| crystal | space group | system | functional | remark | result | measured |
|---|---|---|---|---|---|---|
| TiCoCuGa | F-43m | at 4 GPa | rMS-RPBEl | - | average DOS within approximately ±0.2 eV of the Fermi level 0.866 states/eV per atom; average Fermi velocity 2.565 10⁵ m/s | - |
| Hf₂Ti₂O | P-3m1 | - | HSEsol | - | average DOS within approximately ±0.2 eV of the Fermi level 0.577 states/eV per atom | - |
| HfPd₆In | P4/mmm | - | DFT (r2SCAN) | - | average DOS within approximately ±0.2 eV of the Fermi level 0.302 states/eV per atom | - |
| NiAl3 | Pmmm | - | hybrid DFT (HSE06) | - | average DOS within approximately ±0.2 eV of the Fermi level 0.313 states/eV per atom | - |
| In₃BP₃As | R3m | - | optB86b-vdW | - | average DOS within approximately ±0.2 eV of the Fermi level 0.053 states/eV per atom | - |
| B2 iron monosilicide | - | +2% biaxial strain in the (110) plane, other dimensions held | HSE12s | doubtful: the average over energy may be far from the value at the Fermi level itself, and can even change the other way | average DOS within approximately ±0.2 eV of the Fermi level 0.056 states/eV per atom | - |
| CoPd | P4/mmm | - | r²SCAN+SOC | - | average DOS within approximately ±0.2 eV of the Fermi level 0.813 states/eV per atom; largest local spin magnetic moment μ_spin 2.125 Bohr magnetons; maximum absolute site-resolved orbital moment m_orb 0.094 Bohr magnetons | Co0.5Pd0.5 (alloy, Fm-3m): ordered moment = 1.97 μB (for Co, magnetic diffuse neutron scattering) |
| ordered Ge₀.₂Si₀.₈C | Cm | - | hybrid DFT (HSE06) | - | average DOS within approximately ±0.2 eV of the Fermi level 0.114 states/eV per atom | - |
| PtCu2Al | P2/m | - | hybrid DFT (HSE06) | - | average DOS within approximately ±0.2 eV of the Fermi level 0.234 states/eV per atom; average Fermi velocity 8.687 10⁵ m/s | - |
| ZrHfSn | P4/nmm | - | SCAN | - | average DOS within approximately ±0.2 eV of the Fermi level 0.701 states/eV per atom | - |
| CoAl₇ | P2/m | on the lattice of AgAl7 | HSEsol+SOC | - | average DOS within approximately ±0.2 eV of the Fermi level 0.378 states/eV per atom | - |
| SrHgSn | P63mc | -1% uniaxial strain along [0001] | BEEF-vdW | - | average DOS within approximately ±0.2 eV of the Fermi level 0.194 states/eV per atom; E_strain 0.296 meV/atom; axial stress under uniaxial loading (tensile positive) -0.277 GPa | - |
| Zr₂Ir₃In₂ | R-3m | - | mBEEF | - | average DOS within approximately ±0.2 eV of the Fermi level 0.287 states/eV per atom | - |
| Ba₃ZnO | Pm-3m | - | hybrid DFT (HSE06) | - | average DOS within approximately ±0.2 eV of the Fermi level 0.801 states/eV per atom; Voigt–Reuss–Hill shear modulus 10.18 GPa; isotropic Young's modulus in the Voigt–Reuss–Hill (VRH) scheme 27.45 GPa; single-crystal elastic constant C11 35.06 GPa; single-crystal elastic constant C12 27.92 GPa; single-crystal elastic constant C44 19.83 GPa | - |
| NbMo₂C₂ | R-3m | - | SG4 | - | average DOS within approximately ±0.2 eV of the Fermi level 0.500 states/eV per atom | - |
| Ge₂Sn | P4/nmm | on the lattice of Ni2Sn | DFT (r2SCAN) | - | average DOS within approximately ±0.2 eV of the Fermi level 0.353 states/eV per atom | - |
| MgSrPdAg | R3m | - | DFT (r2SCAN) | - | average DOS within approximately ±0.2 eV of the Fermi level 0.357 states/eV per atom; average Fermi velocity 7.933 10⁵ m/s; polarization-averaged intraband plasma energy 5.130 eV; unscreened plasma energy in the basal plane 5.588 eV; Drude plasma energy ħω_p along the c axis 4.063 eV; product of resistivity and electron mean free path, averaged over directions 16.20 10⁻¹⁶ Ω m² | - |
| SnGeSi | P3m1 | +1% biaxial strain in the (0001) plane | DFT (LDA) | - | average DOS within approximately ±0.2 eV of the Fermi level 0.047 states/eV per atom | - |
| Ir2ZnSi | P4/mmm | - | HISS+SOC | - | average DOS within approximately ±0.2 eV of the Fermi level 0.249 states/eV per atom | - |
| Sr₂AuCu | Amm2 | - | DFT (LDA) | - | average DOS within approximately ±0.2 eV of the Fermi level 0.549 states/eV per atom; average Fermi velocity 5.091 10⁵ m/s | - |
| BaPdNiGa | R3m | - | DFT-PBEsol | - | average DOS within approximately ±0.2 eV of the Fermi level 0.518 states/eV per atom; average Fermi velocity 4.306 10⁵ m/s; Voigt–Reuss–Hill shear modulus 22.92 GPa; isotropic Young's modulus in the Voigt–Reuss–Hill (VRH) scheme 61.07 GPa; single-crystal elastic constant C11 119.0 GPa; single-crystal elastic constant C12 53.94 GPa | - |
| LaIrAs | I41md | -1% biaxial strain in the (100) plane | MN15-L | - | average DOS within approximately ±0.2 eV of the Fermi level 0.533 states/eV per atom | - |
| TiSeTe | P-3m1 | - | OFR2 | - | average DOS within approximately ±0.2 eV of the Fermi level 0.388 states/eV per atom | - |
| SrPdSi3 | I4mm | - | mBEEF | - | average DOS within approximately ±0.2 eV of the Fermi level 0.326 states/eV per atom | - |
| TaPt | Pmma | - | r²SCAN+SOC | - | average DOS within approximately ±0.2 eV of the Fermi level 0.747 states/eV per atom; average Fermi velocity 3.915 10⁵ m/s | - |
| Si4GeSn3 | P2 | +2.4% uniaxial strain along [001] | DFT-PBEsol | - | average DOS within approximately ±0.2 eV of the Fermi level 0.046 states/eV per atom; E_strain 3.420 meV/atom; axial stress under uniaxial loading (tensile positive) 1.843 GPa | - |
| Pt₂CuAl₄ | P4/mmm | - | DFT-PBEsol | - | average DOS within approximately ±0.2 eV of the Fermi level 0.295 states/eV per atom; Voigt–Reuss–Hill shear modulus 51.80 GPa; isotropic Young's modulus in the Voigt–Reuss–Hill (VRH) scheme 139.9 GPa; single-crystal elastic constant C11 249.5 GPa; single-crystal elastic constant C12 75.20 GPa; single-crystal elastic constant C13 140.1 GPa | - |
| Sc₄PAsBi₂ | P2/m | - | DFT (LDA) | - | average DOS within approximately ±0.2 eV of the Fermi level 0.295 states/eV per atom | - |
| Fe₃Ge | Pm-3m | -0.8% biaxial strain in the (001) plane | hybrid DFT (HSE06) | - | average DOS within approximately ±0.2 eV of the Fermi level 0.325 states/eV per atom; spin polarization near E_F -25.37 %; largest local spin magnetic moment μ_spin 3.026 Bohr magnetons; E_strain -0.260 meV/atom; ⟨σ_∥⟩ (tension positive) -0.279 GPa | unstrained Fe3Ge (Pm-3m): ordered moment = 2.2 μB (for Fe, magnetization and Mossbauer spectroscopy) |
| Hf₄CN₃ | Cmmm | on the lattice of Ti4CN3 | DFT-PBEsol | - | average DOS within approximately ±0.2 eV of the Fermi level 0.206 states/eV per atom | - |
| TaV₂Si₆ | C222 | - | DFT-PBEsol | - | average DOS within approximately ±0.2 eV of the Fermi level 0.494 states/eV per atom; Voigt–Reuss–Hill shear modulus 151.8 GPa; isotropic Young's modulus in the Voigt–Reuss–Hill (VRH) scheme 359.2 GPa; ν (Hill average) 0.183; longitudinal wave velocity of the polycrystalline aggregate 7.858 km/s; S-wave velocity of the polycrystalline material 4.892 km/s | - |
| LaSc2NC2 | P-3m1 | - | DFT-PBEsol | - | average DOS within approximately ±0.2 eV of the Fermi level 0.953 states/eV per atom; Voigt–Reuss–Hill shear modulus 37.29 GPa; isotropic Young's modulus in the Voigt–Reuss–Hill (VRH) scheme 102.7 GPa; single-crystal elastic constant C11 204.4 GPa; single-crystal elastic constant C12 98.57 GPa; single-crystal elastic constant C13 102.0 GPa | - |